DFT results

LaMo₂Si₂N (space group I4/mmm, No. 139) by SevenNet-l3i5 (machine-learned potential) (remark: doubtful: the cell is unstable against strain in DFT) -> GH 39.19 GPa, Hill-averaged Young's modulus 109.6 GPa, c11 195.4 GPa, c12 182.0 GPa, c13 129.8 GPa, c33 354.2 GPa
B₄PAs₂Sb (space group R3m, No. 160) by MACE-MPA-0 (machine-learned potential) (remark: without LO-TO splitting) -> highest Γ-point phonon frequency 596 cm-1
WRu₅N₃ (space group P3m1, No. 156) by r²SCAN -> crystallographic density Dx 12.02 g cm⁻³, mean nearest-neighbour (NN) spacing 2.123 Å, unit-cell edge length a 2.805 Å, cell length c 14.82 Å, average Ru-site bond length (3 nearest neighbors) 2.142 Å
CdZn₂Te₃ (space group Cc, No. 9), +1.5% biaxial strain parallel to (001) by PBEsol (remark: doubtful) -> average ε∞ 9.206, long-wavelength refractive index n∞ averaged over polarisation directions 3.034
ordered Cd₀.₇₅Hg₀.₂₅S₀.₅Se₀.₅ (space group R3m, No. 160), +2% biaxial strain parallel to (101̄0) by HSE06 -> theoretical electronic band gap 0.98 eV
zinc-blende HgSe, -1% biaxial strain parallel to (110) by PBEsol+D3 (remark: without LO-TO splitting) -> highest Γ-point phonon frequency 142 cm-1; vs experiment: unstrained HgSe (F-43m): highest zone-centre phonon = 133 cm⁻¹ (90 K, Raman scattering)
Sc₂SbBi (space group P6₃/mmc, No. 194) by PBEsol -> bulk modulus K 68 GPa
HfNbSn (space group I4mm, No. 107) by r²SCAN -> unit-cell edge length a 3.621 Å, cell length c 9.297 Å, crystallographic density Dx 10.63 g cm⁻³, mean nearest-neighbour (NN) spacing 2.972 Å
Cu2CdGeSeTe3 (space group Cm), +1.5% biaxial strain in the (001) plane, other dimensions held by PBEsol -> lowest zone-centre optic mode frequency (negative when imaginary) 44.79 cm-1
K₂LiGaF₆ (space group Fm3̄m, No. 225) by SevenNet-0 (machine-learned potential) -> volume per atom 13.3 Å³/atom
AlZr2Ti (space group P4/mmm) by LDA -> DOS near EF (about ±0.2 eV) 1.012 states/eV per atom, mean magnitude of the group velocity on the Fermi surface 3.497 10⁵ m/s
wurtzite CdS (space group P6₃mc, No. 186), -0.75% uniaxial deformation along [11̄00] by OFR2 -> volume per atom 24.9 Å³/atom; vs experiment: unstrained CdS (P63mc): volume = 25.12 Å³/atom (diffraction)
Li3BaSr2P3 (space group R32) by GAM -> GH 23.08 GPa, Hill-averaged Young's modulus 56.95 GPa, maximum zone-centre vibrational frequency of the computational cell 367.8 cm-1, Voigt-Reuss-Hill Poisson ratio ν_VRH 0.234, polycrystalline longitudinal sound velocity 4.510 km s⁻¹, transverse sound velocity vt of the polycrystalline aggregate 2.657 km s⁻¹
RuCo₂Ag (space group P3m1, No. 156) by HSE06 (remark: doubtful: it includes the strain energy of another functional's geometry) -> ΔHf 0.20 eV/atom
AuS₂Cl (space group C222₁, No. 20) by RPA@r2SCAN -> ΔHf -0.13 eV/atom
BaPtInSn₂ (space group Imm2, No. 44), +0.8% biaxial strain parallel to (001) by r²SCAN -> DOS near EF (about ±0.2 eV) 0.405 states/eV per atom, strain energy 1.000 meV atom⁻¹, avg. in-plane stress (+ = tension) 0.729 GPa
TiRhNiCu (space group Pmmm) by HSEsol -> transverse sound velocity vt of the polycrystalline aggregate 3.326 km s⁻¹, Debye temperature derived from elastic moduli 479.9 K
BaAg₂PtSi (space group I4mm, No. 107) by HSE06 -> lowest zone-centre optic mode frequency (negative when imaginary) 55.49 cm-1
B2AsP (space group Cm) by PBEsol -> volume per atom 12.5 Å³/atom
ZrTi₂Ru₃ (space group P4/mmm, No. 123) by revTPSS (remark: doubtful: it includes the strain energy of another functional's geometry) -> ΔHf -0.70 eV/atom
ZrGaAl (space group Pmma, No. 51) by r2SCAN+SOC -> DOS near EF (about ±0.2 eV) 0.308 states/eV per atom
Fe₂Pd₃Ni (space group C2/m, No. 12) by PET-OMat-S (machine-learned potential) -> ΔHf -0.06 eV/atom
TiW₂NbC₄ (space group Pmm2, No. 25) by r²SCAN -> DOS near EF (about ±0.2 eV) 0.370 states/eV per atom
SrGeS2 (space group R-3m) by PBEsol (remark: without LO-TO splitting) -> highest Γ-point phonon frequency 252 cm-1
ordered BaZnSi₀.₅Sn₀.₅ (space group P6̄m2, No. 187) by mBEEF -> ΔHf -0.48 eV/atom
Ga₂InNSbAs (space group Cm, No. 8) by PBEsol -> volume per atom 21.4 Å³/atom
Pt₂Cd (space group P3̄m1, No. 164) by PBEsol -> volume per atom 16.0 Å³/atom
TiWNi₂Zn₂ (space group P3̄m1, No. 164) by WC -> theoretical electronic band gap 0.00 eV
CoPt₃Al₄ (space group R3, No. 146) by PET-OMat-S (machine-learned potential) -> transverse sound velocity vt of the polycrystalline aggregate 2.606 km s⁻¹, Debye temperature derived from elastic moduli 358.4 K
NaAg₂InCl₆ (space group R3, No. 146) by MACE-MPA-0 (machine-learned potential) (remark: without LO-TO splitting) -> highest Γ-point phonon frequency 262 cm-1
Ag₂RbPS₄ (space group I4̄2m, No. 121) by SOGGA -> static dielectric constant κ 9.6
Y2AgGa (space group Amm2) by MS-PBEl -> volume per atom 24.4 Å³/atom